1. Cs2Li2SeTe in P4mm: SevenNet-0 (machine-learned potential) bulk modulus 17 GPa
2. Pb3Ta2O8 in R-3m, no. 166: r2SCAN volume 16.2 Å³ per atom
3. TaPd2 in Cmcm, no. 63, biaxial ε_∥ = +0.8%, (001) plane: PBEsol (remark: without LO-TO splitting) highest zone-center phonon frequency 211 cm⁻¹
4. Pb3SnS2Se2 in Cmmm, no. 65: r²SCAN+SOC calculated band gap 0.00 eV
5. Be4TeSe3 in Amm2, no. 38: r2SCAN volume 19.4 Å³ per atom
6. Sc2O2S in P-3m1, +1.5% biaxial strain in the (0001) plane: WC volume 13.5 Å³ per atom [lab value: unstrained Sc2O2S (P63/mmc): volume 13.43 Å³/atom (diffraction)]
7. AlInO2 in I4mm, no. 107, uniaxial [110] strain of +2%: r2SCAN mean transverse strain -0.314 %
8. Ag4Pt2GaSi in P-6m2, no. 187: PET-OMAD-S (machine-learned potential) lowest optical phonon at the zone centre (negative if imaginary) 47.83 cm⁻¹
9. Zr8CoNi3 in P422: EAM (force field) bulk modulus 124 GPa
10. Hf2CrN3 in Immm, +0.75% biaxial strain in the (001) plane: MACE-MPA-0 (machine-learned potential) energy relative to the unstrained cell 1.401 meV/atom, mean in-plane stress, positive in tension 2.767 GPa
11. Ga2SSe2 in Cc: PBE0 calculated smallest direct gap 3.284 eV
12. AlB2P2As in I-4m2, -1% biaxial strain in the (001) plane: r2SCAN volume 14.9 Å³ per atom
13. MgGeZn3O5 in Imm2, no. 44, lattice parameters set to MgCdZn3O5 values: HSE06 calculated band gap 0.77 eV
14. CaZr2SO8 in Cmmm: HSE06 volume 11.3 Å³ per atom
15. InGa3AlAs2Sb3 in Cm, no. 8, at 3 GPa: r2SCAN volume 26.2 Å³ per atom
16. In2Ga3NAs4 in R3m, no. 160, biaxial ε_∥ = +2%, (0001) plane: r²SCAN+rVV10 energy relative to the unstrained cell 8.552 meV/atom, mean in-plane stress, positive in tension 3.026 GPa
17. LiAg2NbSeS3 in Cm, no. 8: HSE06 highest zone-centre vibration of the computed cell 441.1 cm⁻¹, energy of mixing from LiAg2NbSe4 and LiAg2NbS4 in the P-42m structure -1.582 meV/atom
18. SnSe2O6 in P2_1/c, no. 14, biaxial ε_∥ = -2.4%, (100) plane: SevenNet-l3i5 (machine-learned potential) lowest optical phonon at the zone centre (negative if imaginary) 35.32 cm⁻¹
19. ZrTiAu2Al2 in C2/m, no. 12: PBEsol (remark: doubtful: the cell and its end members may not have kept one structure) energy of mixing from TiAuAl and ZrAuAl in the P63/mmc structure -1.534 meV/atom
20. La2CuZnN in P4/mmm, no. 123: HSE06 density of states within about 0.4 eV of the Fermi level 0.476 states/eV per atom, shear modulus (Hill average) 44.75 GPa, Young's modulus (Hill average) 113.2 GPa, elastic constant C11 144.5 GPa, elastic constant C12 44.16 GPa, elastic constant C13 50.35 GPa
21. RbSrCO3F in P-6m2, no. 187, biaxial ε_∥ = +2%, (10-10) plane: MS0 calculated band gap 4.74 eV
22. NaLi7O4 in Imm2, no. 44: MACE-MPA-0+D3(BJ) (machine-learned potential) formation energy -1.86 eV per atom
23. RuPdZnGa in F-43m, no. 216: r²SCAN+rVV10 density of states within about 0.2 eV of the Fermi level 0.322 states/eV per atom, mean Fermi velocity 6.738 10⁵ m/s
24. Sr3CaS4 in Cmmm, no. 65: r2SCAN highest zone-centre vibration of the computed cell 263.8 cm⁻¹
25. Sr2Ru4Si3Ge in Amm2, no. 38: r2SCAN (remark: without LO-TO splitting) highest zone-center phonon frequency 419 cm⁻¹
26. CdHgTe2 in P-4m2, 3 + 3 superlattice: r2SCAN density 6.667 g/cm³, mean distance to the nearest neighbour 2.841 Å, lattice constant a 4.651 Å, lattice constant c 19.62 Å, mean distance from Cd to its 4 nearest neighbours 2.840 Å, mean distance from Hg to its 4 nearest neighbours 2.846 Å
27. Y2PtPd in Fm-3m, no. 225: PBEsol resistivity at 300 K 12.3 μΩ cm
28. Al3PAs2 in I-4m2: PBEsol volume 22.0 Å³ per atom
29. Mg2Cd4ZnSe7 in R3m, no. 160: PET-MAD-S 1.6+D3(BJ) (machine-learned potential) elastic constant C44 15.19 GPa, Poisson's ratio (Hill average) 0.350, longitudinal speed of sound in a polycrystal 3.880 km/s, transverse speed of sound in a polycrystal 1.863 km/s, elastic Debye temperature 208.6 K
30. Na3AgAu2C6 in C2/m, no. 12: optB86b-vdW energy of mixing from NaAgC2 and NaAuC2 in the P4/mmm structure -1.957 meV/atom
31. AlGa2PAs2 in I-4m2, no. 119, uniaxial [100] strain of +1%: TPSSh calculated smallest direct gap 1.992 eV
32. CdZn3STe3 in R3m, no. 160: PET-MAD-S 1.6 (machine-learned potential) bulk modulus 49 GPa